{"formula": "FeC2N2S2", "sg": "P-1", "case": "-1.6% biaxial strain in the (001) plane", "xc": "optB88-vdW", "net magnetic moment [μB per atom]": 0.00}
{"formula": "Co5Pd", "sg": "R32", "case": "-2% uniaxial deformation along [1-100]", "xc": "PBEsol", "net magnetic moment [μB per atom]": 1.44}
{"formula": "Re2O4Cl5", "sg": "P1", "case": "(001) biaxial strain, ε = +1.5%", "xc": "rev-vdW-DF2", "net magnetic moment [μB per atom]": 0.09}
{"formula": "VSiC2", "sg": "P-4m2", "xc": "rVV10", "net magnetic moment [μB per atom]": 0.16}
{"formula": "YBaCuCrO5", "sg": "P4mm", "xc": "SCAN", "net magnetic moment [μB per atom]": 0.32}
{"formula": "EuSrSe2", "sg": "P4/mmm", "xc": "PBE+U", "net magnetic moment [μB per atom]": 1.75}
{"formula": "Na3Ag3NiO4", "sg": "P6_3mc", "xc": "r2SCAN", "net magnetic moment [μB per atom]": 0.00}
{"formula": "Ni2ZrTiO6", "sg": "R3", "xc": "r2SCAN", "net magnetic moment [μB per atom]": 0.40}
{"formula": "LiCuNiO2", "sg": "Pnma", "xc": "PBE+U", "net magnetic moment [μB per atom]": 0.40}
{"formula": "Sr2HfRuO6", "sg": "C2/m", "xc": "PW91", "net magnetic moment [μB per atom]": 0.20}
{"formula": "LaPrZn6Si4", "sg": "P6/mmm", "case": "(0001) biaxial strain, ε = -2.4%", "xc": "PBEsol", "net magnetic moment [μB per atom]": 0.20}
{"formula": "Co2CuAl3", "sg": "C2/m", "case": "(001) biaxial strain, ε = -1.2%", "xc": "PBEsol", "net magnetic moment [μB per atom]": 0.17}
{"formula": "CrZn3As2Cl2", "sg": "Cmm2", "case": "strained +6.75% in shear between [010] and [001]", "xc": "LDA", "net magnetic moment [μB per atom]": 0.49}
{"formula": "WFe2Al", "sg": "Fm-3m", "xc": "AM05", "remark": "not the ground state", "net magnetic moment [μB per atom]": 0.22}
{"formula": "zinc-blende VN", "sg": "F-43m", "xc": "PBE", "remark": "not the ground state", "net magnetic moment [μB per atom]": 0.36}
{"formula": "Co3Sn2S2", "sg": "R-3m", "case": "(0001) biaxial strain, ε = -1%", "measured": "unstrained Co3Sn2S2 (shandite, R-3m): saturation moment per atom = 0.12 μB (single crystal, 5 K, VSM hysteresis loop with fit)", "xc": "PBEsol", "net magnetic moment [μB per atom]": 0.14}
{"formula": "FeSe2", "sg": "P6_3/mmc", "xc": "LDA", "net magnetic moment [μB per atom]": 0.58}
{"formula": "Fe4Co3Ni", "sg": "Cmmm", "case": "(001) plane strained biaxially by -1.5%, remaining dimensions unchanged", "xc": "LDA", "net magnetic moment [μB per atom]": 1.98}
{"formula": "Fe3CoB2", "sg": "Fmm2", "xc": "LDA", "net magnetic moment [μB per atom]": 1.15}
{"formula": "TiBiFe2O6", "sg": "R3", "xc": "SCAN", "remark": "not the ground state", "net magnetic moment [μB per atom]": 0.90}
{"formula": "Mo4CoPtNi2", "sg": "P4/mmm", "xc": "PBE", "net magnetic moment [μB per atom]": 0.15}
{"formula": "Ni", "sg": "Fm-3m", "measured": "saturation moment per atom = 0.62 μB (ground state)", "xc": "r2SCAN", "net magnetic moment [μB per atom]": 0.72}
{"formula": "Mn2RuCo", "sg": "Pmmm", "xc": "r2SCAN", "net magnetic moment [μB per atom]": 1.87}
{"formula": "Fe", "sg": "I4/mmm", "case": "(001) biaxial strain, ε = +2.4%", "measured": "Fe (bct, I4/mmm): saturation moment per atom = 2.2 μB (40 K, 0.8 nm film on MgO(001), Au capped, polarised neutron reflection)", "xc": "WC", "net magnetic moment [μB per atom]": 0.00}